- Sr2ZrTiO6 (Amm2, No. 38): PBEsol0 calculated band gap 5.11 eV
- BeZnO2 (P3m1, No. 156): DFT (PBE) lattice constant a 2.981 Å, lattice constant c 15.00 Å, density 4.593 g/cm³, mean distance to the nearest neighbour 1.762 Å
- β-lithium sulphate (P2_1/c, No. 14), -3% strain along [010], no Poisson relaxation: HSE06@PBE calculated band gap 8.06 eV
- Eu6Ni16Si7 (Fm-3m, No. 225): PBE+U net magnetic moment 1.53 μB per atom
- Sr2IrO4 (distrontium iridium tetroxide) (I4/mmm, No. 139): DFT (PBEsol) (remark: doubtful: it includes the strain energy of another functional's geometry) formation energy -2.01 eV per atom
- AlPO4 (P63mc): DFT (PBEsol) volume 17.7 Å³ per atom [lab value: AlPO4 (P3121): volume 12.89 Å³/atom (diffraction)]
- Sc2GaAl3N6 (Cm, No. 8), ε_[001] = +1%, uniaxial: DFT (PBEsol) calculated band gap 3.11 eV
- K4LiAlF8 (C2/m, No. 12): DFT (PBE) calculated band gap 5.73 eV
- Nb2W2Se7Te (Cm, No. 8), +3% equibiaxial strain in (100): PBE+D3(BJ) lattice constant a 25.92 Å, lattice constant b 3.484 Å, lattice constant c 6.029 Å, density 7.741 g/cm³, mean distance to the nearest neighbour 2.579 Å, shortest distance from Te to its first shell of neighbours 2.745 Å
- HfWN2 (P-6m2, No. 187), shear strain of +2.25% between the [0001] and [11-20] directions: PET-OMat-S (machine-learned potential) energy relative to the unstrained cell 2.482 meV/atom, shear stress 3.341 GPa
- Hf2SnSiO8 (I-4m2), -3% biaxial strain in the (001) plane: HSE06@PBE calculated smallest direct gap 5.248 eV
- Mn5AgF12 (Cmmm, No. 65): PBE+U volume 14.0 Å³ per atom
- ordered InP0.8As0.2 (Cm, No. 8): PET-OMAD-S (machine-learned potential) lowest optical phonon at the zone centre (negative if imaginary) 53.07 cm⁻¹
- YScO3 (yttrium scandate) (Pm-3m, No. 221): HSEsol calculated smallest direct gap 3.860 eV
- BiRuO3 (R3c, No. 161), +2.4% strain along [0001], no Poisson relaxation: r2SCAN meta-GGA calculated band gap 0.00 eV
- ZrSnO4 (P-3m1), +0.75% biaxial strain in the (0001) plane: PBE+D3(BJ) strain normal to the (0001) plane -0.482 %